Simulation summary

AlGaBAs₃ (P3m1, no. 156)
functional: PET-OMat-S (machine-learned potential)
volume: 20.4 Å³/atom

Pt (Fm-3m)
functional: GGA-PBE
volume: 15.6 Å³/atom
experiment: volume = 15.08 Å³/atom (diffraction)

Zn₂CdMgSi₂O₈ (C2, no. 5)
functional: GGA-PBEsol
volume: 11.9 Å³/atom

Bi3SbSe3Te3 (Pm)
functional: PBE+D3(BJ)
volume: 30.4 Å³/atom

RbAsF₆ (R3̄, no. 148)
functional: GGA-PBEsol
volume: 15.5 Å³/atom

Ga2Al2P3As (Pmm2)
functional: GGA-PBE
volume: 21.5 Å³/atom

AlAgSSe (Cc, no. 9)
functional: GGA-PBE
volume: 23.4 Å³/atom

K2Ge2CS (P3m1)
functional: GGA-PBE
volume: 21.5 Å³/atom

ZnHg₂Te₂S (Cm, no. 8)
functional: r²SCAN
volume: 29.7 Å³/atom

NiCoFe (I4mm, no. 107)
functional: EAM (force field)
volume: 11.2 Å³/atom

ScGaIn2O6 (R3)
functional: GGA-PBE
volume: 12.7 Å³/atom

Zn₄S₃O (P3m1, no. 156)
functional: GGA-PBEsol
volume: 17.2 Å³/atom